DFT results

formula	space group	theory	volume per atom [Å^3/atom]	lab value
As3Se2	R-3m	r2SCAN+rVV10	22	-
Rb3NbTe2Se2	Pnma	r2SCAN+rVV10	38	-
eitelite Na2Mg(CO3)2	-	DFT-r2SCAN	10	volume = 10.54 Å³/atom (diffraction)
TiNb4In	Cm	DFT-r2SCAN	18	-
Cu7MnCr8O32	P-1	r2SCAN+U	12	-
NdBO3	P-1	r2SCAN+rVV10	12	volume = 12.10 Å³/atom (293 K, diffraction)
Sn2As2Te5	P-3m1	vdW-DF-cx	29	-
TaW4Mo4	I4/mmm	DFT-r2SCAN	16	-
CoSb2-type iridium pernitride	-	r2SCANh	9	-
InGaTe	P3m1	DFT-r2SCAN	28	-
Cs10NbAsS8Cl4	Imm2	HSEsol	39	-
TaAg8Ge7Si8P24	Cm	DFT-r2SCAN	20	-
Y9Ga5S21	P6_3	DFT-r2SCAN	21	-
LiCaSb	Pnma	DFT-r2SCAN	25	-
Ba9In4H	I4/m	r2SCAN+rVV10	41	-
naldrettite (Pd2Sb)	-	DFT (LDA)	17	-